Simulation summary

When LaBi₃ (#139) is calculated with LDA (VWN), the theoretical Eg is 0.0 eV.
When an isolated sheet of ordered HfSe₁.₂Te₀.₈ (#8) (1 ML) is calculated with HSE12s, the theoretical Eg is 0.5 eV.
We ran HSE06 on Sc₄PdNi₂Zn (10-10) (#166) (3.9 Å thick layer) and found that its theoretical Eg is 0.0 eV.
We ran HSE06 on Zr2S (Cmcm) and found that its theoretical Eg is 0.0 eV.
When Ag₃CuIn (#62) is calculated with HSE06, the theoretical Eg is 0.0 eV.
When In₃SbS₆ (#11) is calculated with HSE06, the theoretical Eg is 2.3 eV.
When zircon-type YbVO₄ (110) (7.4 Å thick layer) is calculated with r2SCAN (remark: 4f levels left out), the theoretical Eg is 3.0 eV. In experiments on YbVO4 (I41/amd), the optical gap is 3.79 eV (at an unstated temperature, by optical absorption, on a single crystal).
When the (100) surface of Pb2SnS3 (Imm2) (8.3 Å film) is calculated with HSE06, the theoretical Eg is 1.7 eV.
We ran HSE06 on Tl₂CS₃ (#15) and found that its theoretical Eg is 2.6 eV.
We ran PBEsol+DMFT on Zr2PtPdAl2 (Amm2) and found that its theoretical Eg is 0.0 eV.
When a film, in (001) orientation, of Mg₂Pd₄Sn₃ (t_film ≈ 9 Å, surface ∥ parent {0001}_hex, Ga replacing the outermost Sn) is calculated with r2SCAN, the theoretical Eg is 0.0 eV.
We ran HSE06 on Si₄C₃Ge (110) (#26) (8.6 Å thick layer) and found that its theoretical Eg is 1.7 eV.